Formula; Symmetry; Method; Remark; Result; experiment
Mn23Be6; R3m, #160; DFT (r2SCAN); -; "largest site-resolved magnetic moment 3.66 Bohr magnetons; saturation magnetization 0.00 T; abs(P(EF)) 0.00 %"; -
orthorhombic LaFeO3; -; r²SCAN+U; -; "largest site-resolved magnetic moment 3.93 Bohr magnetons; saturation magnetization 0.00 T; E(lowest non-FM order) − E(FM) -239 meV per magnetic atom"; ordered moment = 4.6 μB (orthorhombic perovskite, for Fe), saturation magnetisation = 0.008294 T (weak ferromagnetism of canted antiferromagnet)
AgPdF3; R-3c, #167; DFT (r2SCAN); -; "largest site-resolved magnetic moment 1.30 Bohr magnetons; saturation magnetization 0.00 T; E(lowest non-FM order) − E(FM) -181 meV per magnetic atom"; -
Gd2TaO5; P21/c; DFT (r2SCAN); -; "largest site-resolved magnetic moment 6.84 Bohr magnetons; saturation magnetization 0.00 T; E(lowest non-FM order) − E(FM) -44 meV per magnetic atom"; -
Co2IrBi; Pmmn; r²SCAN+rVV10; -; "largest site-resolved magnetic moment 1.97 Bohr magnetons; saturation magnetization 0.70 T; abs(P(EF)) 44 %"; -
BeMnF6; Cc, #9; DFT (r2SCAN); the magnetic order is undecided; "largest site-resolved magnetic moment 2.32 Bohr magnetons; saturation magnetization 0.39 T; E(lowest non-FM order) − E(FM) -0.1 meV per magnetic atom"; -
CrZrSe3F; C2/m, #12; r²SCAN+rVV10; the magnetic order is undecided; "largest site-resolved magnetic moment 2.98 Bohr magnetons; saturation magnetization 0.28 T; abs(P(EF)) 74 %; E(lowest non-FM order) − E(FM) 0.0 meV per magnetic atom"; -
Co5Ir2Ga; Amm2, #38; DFT (r2SCAN); -; "largest site-resolved magnetic moment 2.02 Bohr magnetons; saturation magnetization 1.30 T; abs(P(EF)) 57 %; E(lowest non-FM order) − E(FM) 67 meV per magnetic atom"; -
ScTi4Co3Pd12; R3m, #160; DFT (r2SCAN); the magnetic order is undecided; "largest site-resolved magnetic moment 1.63 Bohr magnetons; saturation magnetization 0.13 T; abs(P(EF)) 50 %; E(lowest non-FM order) − E(FM) 1 meV per magnetic atom"; -
(H3O)Fe2O(AsF5)(AsF6)3F2; C2/m; HSE06+D3; -; "largest site-resolved magnetic moment 3.77 Bohr magnetons; saturation magnetization 0.00 T; E(lowest non-FM order) − E(FM) -228 meV per magnetic atom"; -
MgZrFe2Co2; Imm2, #44; DFT (r2SCAN); -; "largest site-resolved magnetic moment 2.64 Bohr magnetons; saturation magnetization 0.97 T; abs(P(EF)) 14 %; E(lowest non-FM order) − E(FM) 116 meV per magnetic atom"; -
CuZn2O3; Pm; DFT (r2SCAN); -; "largest site-resolved magnetic moment 0.59 Bohr magnetons; saturation magnetization 0.00 T; E(lowest non-FM order) − E(FM) -42 meV per magnetic atom"; -
GeW2O7; P21, #4; r²SCAN+U+rVV10; -; "largest site-resolved magnetic moment 0.38 Bohr magnetons; saturation magnetization 0.00 T; E(lowest non-FM order) − E(FM) -13 meV per magnetic atom"; -
CaCu4O3; Pmma; DFT (r2SCAN); -; "largest site-resolved magnetic moment 0.52 Bohr magnetons; saturation magnetization 0.00 T; abs(P(EF)) 0.00 %; E(lowest non-FM order) − E(FM) -94 meV per magnetic atom"; -
Cu2SiO4; I41/a, #88; DFT (r2SCAN); -; "largest site-resolved magnetic moment 0.65 Bohr magnetons; saturation magnetization 0.00 T; E(lowest non-FM order) − E(FM) -28 meV per magnetic atom"; -
W2O5; P2/m, #10; r²SCAN+U; -; "largest site-resolved magnetic moment 0.66 Bohr magnetons; saturation magnetization 0.00 T; abs(P(EF)) 0.00 %; E(lowest non-FM order) − E(FM) -11.2 meV per magnetic atom"; -
La4Co5Ru; C2, #5; DFT (r2SCAN); -; "largest site-resolved magnetic moment 1.70 Bohr magnetons; saturation magnetization 0.00 T; abs(P(EF)) 0.00 %; E(lowest non-FM order) − E(FM) -38 meV per magnetic atom"; -
Nb3MoO8; Cm, #8; r²SCAN+U; -; "largest site-resolved magnetic moment 1.60 Bohr magnetons; saturation magnetization 0.00 T; E(lowest non-FM order) − E(FM) -41 meV per magnetic atom"; -
TbFe2SiC; C2/c, #15; DFT (r2SCAN); 4f moments left out; "largest site-resolved magnetic moment 2.06 Bohr magnetons; saturation magnetization 0.00 T; abs(P(EF)) 0.00 %; E(lowest non-FM order) − E(FM) -139 meV per magnetic atom"; -
Co5Ni2In11; F222, #22; DFT (r2SCAN); the magnetic order is undecided; "largest site-resolved magnetic moment 1.75 Bohr magnetons; saturation magnetization 0.23 T; abs(P(EF)) 15 %; E(lowest non-FM order) − E(FM) 1 meV per magnetic atom"; -
CuCoScF7; P-1; r²SCAN+U; the magnetic order is undecided; "largest site-resolved magnetic moment 2.62 Bohr magnetons; saturation magnetization 0.10 T; E(lowest non-FM order) − E(FM) -8 meV per magnetic atom"; -
Mg2Fe2Se5; P2/c; r²SCAN+rVV10; -; "largest site-resolved magnetic moment 3.30 Bohr magnetons; saturation magnetization 0.00 T; abs(P(EF)) 0.00 %; E(lowest non-FM order) − E(FM) -369 meV per magnetic atom"; -
Mg2CoSe3; P4/nmm, #129; r²SCAN+rVV10; -; "largest site-resolved magnetic moment 1.73 Bohr magnetons; saturation magnetization 0.00 T; abs(P(EF)) 0.00 %; E(lowest non-FM order) − E(FM) -86 meV per magnetic atom"; -
La6MnTe2; P-62m; DFT (r2SCAN); -; "largest site-resolved magnetic moment 4.04 Bohr magnetons; saturation magnetization 0.01 T; abs(P(EF)) 2 %; E(lowest non-FM order) − E(FM) 15 meV per magnetic atom"; -
Mn2Ni2GaAs; P21/m, #11; DFT (r2SCAN); -; "largest site-resolved magnetic moment 3.90 Bohr magnetons; saturation magnetization 0.00 T; abs(P(EF)) 0.00 %; E(lowest non-FM order) − E(FM) -12 meV per magnetic atom"; -
BaLa5Ga3; Amm2, #38; DFT (r2SCAN); -; "largest site-resolved magnetic moment 0.22 Bohr magnetons; saturation magnetization 0.08 T; abs(P(EF)) 75 %; E(lowest non-FM order) − E(FM) 8 meV per magnetic atom"; -
Al2VSi2O8; P-3, #147; r²SCAN+U; -; "largest site-resolved magnetic moment 2.38 Bohr magnetons; saturation magnetization 0.00 T; E(lowest non-FM order) − E(FM) -1 meV per magnetic atom"; -
Co5Pd3; P4/mmm, #123; DFT (r2SCAN); -; "largest site-resolved magnetic moment 2.18 Bohr magnetons; saturation magnetization 1.25 T; abs(P(EF)) 64 %; E(lowest non-FM order) − E(FM) 13 meV per magnetic atom"; -
TaCo3; P63/mmc; DFT (r2SCAN); -; "largest site-resolved magnetic moment 1.10 Bohr magnetons; saturation magnetization 0.00 T; abs(P(EF)) 0.00 %; E(lowest non-FM order) − E(FM) -5 meV per magnetic atom"; -
BiRuO5; P1; r²SCAN+rVV10; the magnetic order is undecided; "largest site-resolved magnetic moment 1.30 Bohr magnetons; saturation magnetization 0.00 T; E(lowest non-FM order) − E(FM) -98 meV per magnetic atom"; -
Cu20Fe2O13; C2; hybrid DFT (HSE06); -; "largest site-resolved magnetic moment 3.69 Bohr magnetons; saturation magnetization 0.00 T; E(lowest non-FM order) − E(FM) -214 meV per magnetic atom"; -
Ba2ScCrN4; P-1, #2; DFT (r2SCAN); the magnetic order is undecided; "largest site-resolved magnetic moment 0.45 Bohr magnetons; saturation magnetization 0.04 T; abs(P(EF)) 96 %; E(lowest non-FM order) − E(FM) 2 meV per magnetic atom"; -